Calculations on monoclinic Zr₃SiGe₂ (C2/c) with PET-OMAD-S (machine-learned potential) yield a bulk modulus K of 128 GPa. With PBEsol, we obtain for Li substituting for Mg in Mg2C3 (C2/m) (1 in 24) a substitution energy E_sub of 0.76 eV. With AM05, we obtain for Hf substituting for Sc in Sc4Zr (C2/m) (1 in 24) a mean density of states in a window of roughly ±0.4 eV centred on EF of 1.563 states/eV per atom. Calculations on Au substituting for Sn (site 1 of 7) in CdSn7O8 (P4mm) (1 in 14) with r2SCAN+D3(BJ) (remark: doubtful: the cells may differ in a second way, such as a distortion that only some of them made, so their differences needn't come from the stated change) yield a relative change in volume per atom of 0.107 %. With SevenNet-l3i5 (machine-learned potential), we obtain for the (010) surface of Cr5Fe3 (Cmmm) (9.9 Å film) a surface energy σ of 3.38 J/m². With rVV10, we obtain for a 2D sheet of monoclinic ScIBr (P2₁/m) (2L) (remark: doubtful: the cells may differ in a second way, such as a distortion that only some of them made, so their differences needn't come from the stated change) a mean density of states in a window of roughly ±0.2 eV centred on EF of 0.750 states/eV per atom. Calculations on a (100)-oriented tetragonal RaMnSbF surface (P4/nmm) (4.5-Å-thick slab) with PBEsol (remark: not the ground state) yield a magnetic moment per atom of 0.90 μB/atom. In the lab, bulk ZnP2 (P41212) shows a smallest direct gap of 2.46 eV (optical spectra). With HISS, we obtain for the (100) surface of ZnP2 (Pna21) (13.8 Å film) a theoretical Eg (direct) of 2.703 eV.